TiMoS₂Te₂ in P3m1, Sn_{Ti} center, 1 out of 4 / MACE-MPA-0 (machine-learned potential) (remark: doubtful: it includes the strain energy of another functional's geometry) / substitution energy E_sub 2.86 eV
YBr (yttrium monobromide) in P3̄m1, La_{Y} center, 5.56% La doping / rVV10 / DOS within ~0.4 eV of EF 0.977 states/eV per atom
ordered Sn₀.₅Si₀.₅O₂ in C222₁ / DFT (r2SCAN) (remark: doubtful) / mh* (harmonic average over directions) 3.881 mₑ
A-lanthanum sesquioxide, (0001) facet, film thickness 18.1 Å / DFT (LDA) (remark: doubtful: it includes the strain energy of another functional's geometry) / surface energy σ 0.94 J/m2
HfZrTi2Si8 in Cm / DFT (LDA) / DOS within ~0.4 eV of EF 0.291 states/eV per atom
Mg₂ZnO₃ in P3̄m1, In_{Mg} center (site 3 of 3), 1 out of 16 / PET-OMat-S (machine-learned potential) / substitution energy E_sub 4.53 eV
TaNbWSe₅S in Cm / PBE+D3(BJ) / mean interatomic distance between sulfur and its 3 nearest neighbouring atoms 2.443 Å / mean interatomic distance between selenium and its 3 nearest neighbouring atoms 2.576 Å
R8 Ge in R-3, (11-20) surface, 16.0 Å film, hydrogen-capped / DFT-PBEsol (remark: doubtful) / DOS within ~0.2 eV of EF 0.031 states/eV per atom
Co₂NiSi₆ in P3̄m1 / DFT-PBEsol / a-axis lattice constant 3.772 Å / c-axis length 9.188 Å / ρ 5.062 g/cm3 / ⟨dNN⟩ 2.282 Å / shortest interatomic distance 2.262 Å
zinc-blende ZnTe, (110) facet, film thickness 8.7 Å / DFT-PBEsol / ionization energy 5.28 eV; vs expt.: ionisation energy 5.76 eV ((110) face)
ordered Ta₀.₆Nb₀.₄C in R3̄m, Ti_{Nb} center, 1 out of 8 / DFT (r2SCAN) / substitution energy E_sub -0.98 eV
BaI2 in P31m, neutral I vacancy (4-fold site), 27-atom cell, Ba-rich / DFT-PBE (remark: doubtful) / formation enthalpy 0.33 eV